According to r²SCAN, In2Ir (space group C2/m) (biaxially strained by +4.5% in the (001) plane) (remark: without LO-TO splitting) has a highest Γ-point phonon frequency of 168 1/cm.

At the optB88-vdW level, Co2RuV (space group P4/mmm) (remark: without LO-TO splitting) shows a highest Γ-point phonon frequency of 234 1/cm.

At the GGA-PBEsol level, K2Li2PtO4 (space group C2/m) (+1% uniaxial strain along [001]) (remark: without LO-TO splitting) shows a highest Γ-point phonon frequency of 698 1/cm.

According to GGA-PBEsol, Ag2AuCl6Rb3 (space group C2/m) (remark: without LO-TO splitting) has a highest Γ-point phonon frequency of 348 1/cm.

At the GGA-PBEsol level, BeCu2 (space group I4/mmm) (remark: without LO-TO splitting) shows a highest Γ-point phonon frequency of 464 1/cm.

According to SevenNet-0 (machine-learned potential), ordered Hg0.6Mg0.4Se (space group R3m) (remark: without LO-TO splitting) has a highest Γ-point phonon frequency of 271 1/cm.

At the HSE06 level, Au2InGaSeTe3 (space group P1) (at 6 GPa) (remark: without LO-TO splitting) shows a highest Γ-point phonon frequency of 263 1/cm.

At the GGA-PBEsol level, Ba3OZn (space group Pm-3m) (remark: without LO-TO splitting) shows a highest Γ-point phonon frequency of 153 1/cm.

According to GGA-PBEsol, Zn5Cu4 (space group I4/mmm) (at 8 GPa) (remark: without LO-TO splitting) has a highest Γ-point phonon frequency of 228 1/cm.

At the r²SCAN level, Se2Te5Zn7 (space group R3m) (remark: without LO-TO splitting) shows a highest Γ-point phonon frequency of 228 1/cm.

According to r²SCAN, Mg2BeHg3Te6 (space group P3m1) (remark: without LO-TO splitting) has a highest Γ-point phonon frequency of 457 1/cm.

According to GGA-PBEsol, Al2GaN3 (space group P63mc) (biaxially strained by +1% in the (0001) plane) (remark: without LO-TO splitting) has a highest Γ-point phonon frequency of 828 1/cm.

According to PET-OMAD-S (machine-learned potential), Ge2PbPt3Ti3 (space group I-4m2) (remark: without LO-TO splitting) has a highest Γ-point phonon frequency of 277 1/cm.

According to r²SCAN, Ga2Se4Zn (space group P-42m) (remark: without LO-TO splitting) has a highest Γ-point phonon frequency of 271 1/cm. Experimentally, Ga2Se4Zn (alloy, I-42m) has a highest zone-centre phonon of 260.4 cm⁻¹ (room-temperature Raman).

At the HSE06+D3 level, CaClI (space group C2/m) (-1.5% uniaxial strain along [001]) (remark: without LO-TO splitting) shows a highest Γ-point phonon frequency of 242 1/cm.

According to GGA-PBEsol, YNiSi (space group P-6m2) (remark: without LO-TO splitting) has a highest Γ-point phonon frequency of 343 1/cm.

According to PET-OMAD-S (machine-learned potential), InS2Sc (space group P63/mmc) (-4.5% (0001) biaxial strain, out-of-plane dimension fixed) (remark: without LO-TO splitting) has a highest Γ-point phonon frequency of 383 1/cm.

At the PET-OMat-S (machine-learned potential) level, IrZr2 (space group I4/mcm) (remark: without LO-TO splitting) shows a highest Γ-point phonon frequency of 193 1/cm.

At the r²SCAN level, ordered NbNiSi0.25Ge0.75 (space group I4mm) (+0.75% axial strain in the [110] direction) (remark: without LO-TO splitting) shows a highest Γ-point phonon frequency of 396 1/cm.

At the GGA-PBEsol level, Nb5Pd (space group Cmmm) (+2% biaxial strain in the (010) plane, other dimensions held) (remark: without LO-TO splitting) shows a highest Γ-point phonon frequency of 220 1/cm.

According to rVV10, SnSe2 (space group R-3m) (at 1.5 GPa) (remark: without LO-TO splitting) has a highest Γ-point phonon frequency of 225 1/cm.

According to r²SCAN+D3(BJ), TiSn2Se6 (space group P-31m) (on the lattice of TiSn2S6) (remark: without LO-TO splitting) has a highest Γ-point phonon frequency of 299 1/cm.

At the GGA-PBEsol level, FeOPdTe (space group P4/nmm) (remark: without LO-TO splitting) shows a highest Γ-point phonon frequency of 563 1/cm.

At the GGA-PBEsol level, AlCr2Mn3 (space group P4/mmm) (biaxially strained by -1.5% in the (001) plane) (remark: without LO-TO splitting) shows a highest Γ-point phonon frequency of 376 1/cm.

According to HSE06, NiZrF6 (space group Fm-3m) (remark: without LO-TO splitting) has a highest Γ-point phonon frequency of 669 1/cm.

At the GGA-PBEsol level, FrTl2NbS4 (space group I-42m) (remark: without LO-TO splitting) shows a highest Γ-point phonon frequency of 421 1/cm.

According to r²SCAN, ordered Cd0.5Zn0.5S0.25Te0.5Se0.25 (space group Pm) (remark: without LO-TO splitting) has a highest Γ-point phonon frequency of 267 1/cm.

At the GGA-PBEsol level, InBPSb (space group R3m) (remark: without LO-TO splitting) shows a highest Γ-point phonon frequency of 681 1/cm.

At the PET-OMat-S (machine-learned potential) level, AsNaSe2 (space group R-3m) (remark: without LO-TO splitting) shows a highest Γ-point phonon frequency of 215 1/cm.

At the PET-MAD-S 1.6 (machine-learned potential) level, KAuBr2 (space group P63/mmc) (remark: without LO-TO splitting) shows a highest Γ-point phonon frequency of 250 1/cm.

At the GGA-PBEsol level, N4Nb2RuTa (space group Pmm2) (remark: without LO-TO splitting) shows a highest Γ-point phonon frequency of 655 1/cm.

According to GGA-PBEsol, AlO4W (space group Cmmm) (-4.5% axial strain in the [001] direction) (remark: without LO-TO splitting) has a highest Γ-point phonon frequency of 881 1/cm.